DFT results

compound  symmetry  case  functional  result  lab value
ordered Ba0.5Sr0.5SnN2  I-4, No. 82  (1,1) superlattice  PET-OMat-S (machine-learned potential)  elastic Debye temperature 299.2 K  -
TaVMo2Mn2Ge2  P-4m2, No. 115  (2,2) superlattice  DFT-PBEsol  density 10.21 g/cm³; mean distance to the nearest neighbour 2.606 Å; lattice constant a 4.279 Å; lattice constant c 12.06 Å; mean distance from V to its 8 nearest neighbours 2.589 Å; mean distance from Ta to its 8 nearest neighbours 2.646 Å  -
Mo2Cu3Ni3  P-6m2  -  DFT-PBEsol  density of states within about 0.4 eV of the Fermi level 1.143 states/eV per atom  -
Sr3Pb3N2Bi2  P-3m1, No. 164  (2,2) superlattice  WC  calculated band gap 0.00 eV  -
ordered Na0.5Li0.5ScS2  P3m1, No. 156  (1,1) superlattice  DFT-PBEsol  mean electron effective mass 0.70 m_e  -
Cu5Pt5InPb  Pmm2, No. 25  (2,2) superlattice  DFT-r2SCAN  density of states within about 0.4 eV of the Fermi level 0.397 states/eV per atom  -
CuInSeS  Pmm2  3 + 3 superlattice  DFT-HSE06  calculated band gap 0.87 eV  CuInSeS (I-42d): band gap = 1.25 eV (powder, diffuse reflectance)
K2ScInO4  P-3m1, No. 164  (1,1) superlattice  DFT-r2SCAN  formation energy -2.45 eV/atom  -